DFT results

Within DFT (PBE), CdSnO3 (cadmium metastannate) [C2/m] (remark: doubtful) is found to have a hole mass (harmonic mean over directions) of 1.395 m_e.
Within DFT (PBEsol), arsenic on the silicon site (AsSi) in LaNi2SnSi [I4mm] (substituted fraction x = 1/5) (remark: doubtful: it includes the strain energy of another functional's geometry) is found to have a substitution energy of -0.3 eV.
Within rev-vdW-DF2, a neutral sulfur-site vacancy (VS) in orthorhombic palladium disulfide (calculated in a cell of 24 atoms) is found to have a density of states within about 0.4 eV of the Fermi level of 0.268 states/eV per atom.
Within DFT (r2SCAN), the neutral platinum self-interstitial (Pt_i) in PtNi3Si4 [Pmc2_1] (32 atoms per supercell, pure elements as reference) (remark: doubtful: it includes the strain energy of another functional's geometry) is found to have a defect formation energy of 0.0 eV.
Within DFT (PBEsol), the (100) surface of HfO2 [Pca21] (5.2 Å film) is found to have a mean distance to the nearest neighbour of 1.993 Å, a distance between the film's outermost nuclei of 4.489 Å and a shortest distance between two atoms of 1.987 Å.
Ca3VCAs2 [P-6m2] was studied in DFT (PBE), where its density of states within about 0.4 eV of the Fermi level equals 0.600 states/eV per atom, its spin polarisation near the Fermi level equals 26.74 % and its largest spin moment on one atom equals 1.635 μB.
Within MACE-MPA-0 (machine-learned potential), CuAl6 [C2/m] is found to have a volume of 16 Å³/atom.
Within DFT (PBEsol), silicon on the germanium site (SiGe) (next to 5 Ge, 3 Nb and 2 Ta) in Ta2NbGe6 [C222] (16.7% Si doping) is found to have a lattice constant a of 4.911 Å, a lattice constant b of 8.499 Å, a lattice constant c of 6.724 Å, a mean distance from the doped site to its 10 nearest neighbours of 2.750 Å and a change in volume per atom of -1.555 %.
A neutral hydrogen interstitial (H_i) in In6P5As [C222] (calculated in a cell of 24 atoms) was studied in DFT (r2SCAN), where its largest shift of a host atom equals 0.477 Å.
Within EAM (force field), NiPt3Pd2Au2 [Fmm2] is found to have a shear modulus (Hill average) of 49.74 GPa, a Young's modulus (Hill average) of 138.6 GPa, a highest zone-centre vibration of the computed cell of 208.4 cm⁻¹ and an energy of mixing from Pt2PdAu and Ni2PdAu in the Pmm2 structure of -16.32 meV/atom.
the FeB-type hafnium monosilicide(100) surface (6.8 Å slab) was studied in DFT-LDA, where its work function equals 2.7 eV.
Ga substituting for Mg (7-fold site) in Mg3Sb2 [P-3m1] (1 in 27) was studied in mBJ, where its computed gap between filled and empty levels equals 0.000 eV.
Within DFT (PBE), the AlGa5As6(010) surface [Cm] (12.2 Å slab) is found to have a mean distance to the nearest neighbour of 2.480 Å, a distance between the film's outermost nuclei of 10.68 Å and a shortest distance between two atoms of 2.464 Å.
Within DFT (PBE), the Zr2OsCu(110) surface [P4/mmm] (9.2 Å slab) is found to have a surface energy of 1.6 J/m2.
Within PET-MAD-S 1.6 (machine-learned potential), a neutral carbon interstitial (C_i) in Hf2ZrNbN4 [Cmmm] (32 atoms per supercell, pure elements as reference) is found to have a defect formation energy of 6.9 eV.
Within DFT-LDA, ZrCo6Si6 [P6/mmm] is found to have an energy of formation of -0.7 eV/atom.
the B3Al2As5(100) surface [C2] (4.1 Å slab) was studied in HSE06@PBE, where its computed smallest direct gap equals 0.998 eV.
Within DFT (PBE), the (001) surface of bcc Fe [Im-3m] (15.6 Å film) is found to have a density of states within about 0.2 eV of the Fermi level of 1.134 states/eV per atom, a spin polarisation near the Fermi level of 4.18 % and a largest spin moment on one atom of 2.951 μB.
Within DFT (PBEsol), the ordered Hg0.5Zn0.5Se(11-20) surface [P3m1] (8.3 Å slab) is found to have an ionization energy of 5.6 eV.
SbAs (antimony arsenide) [R3m] was studied in SCAN, where its volume equals 26 Å³/atom. In the lab, SbAs (R-3m) shows a volume of 25.35 Å³/atom (diffraction).
the rhombohedral aluminum carbide(10-11) surface (14.4 Å slab) was studied in DFT (PBE), where its electron affinity equals 2.9 eV.
Within DFT (PBE), the MnCoP(010) surface [Pnma] (5.1 Å slab) (remark: doubtful) is found to have a density of states within about 0.2 eV of the Fermi level of 0.597 states/eV per atom and a spin polarisation near the Fermi level of -9.06 %.
AuCu3-type LaBi3 was studied in DFT (PBE), where its volume equals 32 Å³/atom.
Within r2SCAN+rVV10, Al2Ge2O7 [C2/c] (remark: doubtful: it includes the strain energy of another functional's geometry) is found to have an energy of formation of -2.6 eV/atom.
Ga2AlIn3P4As2 [Cm] was studied in DFT (r2SCAN), where its hole mass (harmonic mean over directions) equals 0.193 m_e and its energy of mixing from GaAl2P2As and GaIn2P2As in the Cm structure equals 7.116 meV/atom.
Within PW91, zirconium on the lutetium site (ZrLu) in B2 LuAu (12.5% Zr doping) is found to have a density of states within about 0.4 eV of the Fermi level of 0.703 states/eV per atom.
WMoGeSi3 [Amm2] was studied in DFT (PBE) (remark: without LO-TO splitting), where its top optical phonon equals 402 cm-1.
Within DFT (PBEsol), the delta-AuSn(11-20) surface (6.5 Å slab) is found to have a work function of 4.4 eV.
Within DFT (PBE), a neutral C-on-N antisite in ZrTaCN [P3m1] (36-atom cell) is found to have a density of states within about 0.4 eV of the Fermi level of 0.229 states/eV per atom.
Within DFT (PBE), a (100)-oriented film of VO2 (vanadium dioxide) (~11 Å thick, outermost O replaced by Se) (remark: doubtful: the cells may be in different spin or electronic states, so their differences needn't come from the stated change) is found to have a net moment of 0.3 μB/atom.
Sb2Te3 (antimony telluride) [R-3m] was studied in PBE+D3(BJ), where its lattice constant a equals 4.274 Å and its lattice constant c equals 29.82 Å. As measured, Sb2Te3 (R-3m) has a = 4.268, c = 30.463 Å (powder, XRD Rietveld refinement).
Within DFT-LDA, selenium on the tellurium site (SeTe) (3-fold site) in Al2Bi2Te3 [R-3m] (substituted fraction x = 1/12) (remark: doubtful: it includes the strain energy of another functional's geometry) is found to have a substitution energy of -0.5 eV.